| Formula | Space group | Case | measured | Functional | Remark | Result |
|---|---|---|---|---|---|---|
| LiMoS2 | P-1, no. 2 | - | - | r2SCAN+rVV10 | - | shear modulus μ 60 GPa; Young's modulus (Y) 147 GPa |
| Na4SnSe4 | P-42_1c, no. 114 | - | - | r2SCAN | - | heat of formation -1.1 eV atom⁻¹ |
| Sc3Ni2Si3(010) | Cmcm, no. 63 | non-spin-polarized | - | r2SCAN+rVV10 | - | work function φ 3.4 eV |
| Pr2CoN3 | Immm, no. 71 | - | - | r2SCAN+rVV10 | - | incompressibility 170 GPa |
| SrBi2O4 | C2/m, no. 12 | - | - | the study of doping limits (r2SCAN+rVV10, against HSE06's band edges) | - | p-type pinning level E_pin − E_VBM 1.14 eV |
| HgInGaS4 | I-4 | - | - | r2SCAN+rVV10 | - | shear modulus μ 18 GPa; Young's modulus (Y) 46 GPa |
| NaOCN | R3m | - | volume = 13.93 Å³/atom (diffraction) | r2SCAN+rVV10 | - | volume 14 Å³ per atom |
| CaY3(10-10) | P6_3/mmc, no. 194 | slab: large | - | r2SCAN | - | r²SCAN adsorption energy of H -1.10 eV |
| η-Ti4Fe2O | - | - | - | HSE06 | - | calculated band gap E_g 0.0 eV |
| YPaRh2 | P21/m | - | - | r2SCAN | - | incompressibility 115 GPa |
| Ba2TaS4(110) | I4/mmm, no. 139 | - | - | r2SCAN+rVV10 | - | work function φ 3.7 eV |
| La2BiTe | I4_1/amd, no. 141 | - | - | r2SCAN | 100% if the elements aren't told apart | percentage area of the main crystallographic form in the equilibrium habit 66 % |
| Nb2Ru5Si3 | R-3m | - | - | r2SCAN | - | net spin moment 0.0 Bohr magnetons per atom |
| AcIr2Al2 | P4/nmm, no. 129 | - | - | r2SCAN | - | theoretical density 11.24 g/cc; energy above the convex hull of competing phases -15 meV atom⁻¹; cohesive energy (E_coh) 5.91 eV atom⁻¹; DOS(E_F) 0.37 per eV per atom |
| Zr3N2 | Fddd | - | - | r2SCAN+rVV10 | - | volume 15 Å³ per atom |
| La4In2N | I4/mmm | - | - | r2SCAN+rVV10 | - | heat of formation -0.8 eV atom⁻¹ |